First-principles data

Calculations on SiGe in P3m1 (+1.5% uniaxial strain along [0001], other dimensions held) with DFT-PBEsol yield a min. optical phonon freq. at Γ (imag. as negative) of 45.58 cm-1.
With SevenNet-l3i5 (machine-learned potential), we obtain for rhombohedral Cd1 Pb1 Se2 in R-3m a polycrystalline shear modulus in the Voigt-Reuss-Hill approximation of 20.94 GPa, an isotropic Young's modulus in the Voigt–Reuss–Hill (VRH) scheme of 56.11 GPa, an elastic stiffness c11 of 83.03 GPa, an elastic stiffness c12 of 45.30 GPa, an elastic stiffness c13 of 45.96 GPa and an elastic stiffness c33 of 84.45 GPa.
With SevenNet-0 (machine-learned potential), we obtain for YSc4InN6 in C2/m (+2.4% biaxial strain in the (001) plane, other dimensions held) an E_strain of 19.05 meV per atom and an average of the two in-plane principal stresses (tension taken as positive) of 9.886 GPa.
Calculations on rock-salt ScS with DFT-PBE yield an elastic stiffness c44 of 32.33 GPa.
Calculations on MnFeCo2Ni4 in Pmm2 (+2% uniaxial strain along [100]) with DFT (LDA) yield a calculated energy band gap of 0.0 eV.
With DFT-r2SCAN, we obtain for Ti4AlSi3 in Pm a lattice constant a of 5.062 Å, a b-axis lattice constant of 3.656 Å, a unit-cell parameter c of 6.600 Å, a volumetric mass density of 4.115 g cm⁻³, a mean NN distance of 2.495 Å and an angle β between the conventional lattice vectors a and c of 90.14 deg.
Calculations on a 2D sheet of Ag1 Cr1 P2 Se6 with WC yield a largest on-site spin moment of 2.744 μB.
With DFT-PBEsol, we obtain for tetragonal Ca3 Cl2 Cu2 O4 in I4/mmm (+1% biaxial strain in (001), no Poisson relaxation) an E_strain of 2.774 meV per atom and an average of the two in-plane principal stresses (tension taken as positive) of 3.080 GPa.
With PW91, we obtain for rhombohedral Mg1 Ni1 O2 in R-3m (+2.4% (0001) biaxial strain) a magnetization M of 0.0 Bohr magnetons per atom.
Calculations on monoclinic Pt1 S1 Se1 in C2 with PBE+D3(BJ) yield a volumetric mass density of 9.070 g cm⁻³, a mean NN distance of 2.436 Å, a lattice constant a of 9.599 Å, a b-axis lattice constant of 7.342 Å, a unit-cell parameter c of 7.965 Å and an angle β between the conventional lattice vectors a and c of 127.0 deg.
As measured, CsHgCl3 (Pm-3m) has a volume of 32.20 Å³/atom (diffraction). With DFT-PBE, we obtain for cubic CsHgCl3 in Pm-3m a cell volume per atom of 32 A^3/atom.
Calculations on monoclinic S1 Te3 Zn4 in Cc (P1-type order, 42% pairs of dissimilar atoms) with PET-OMAD-S (machine-learned potential) yield an enthalpy of formation of -0.5 eV per atom.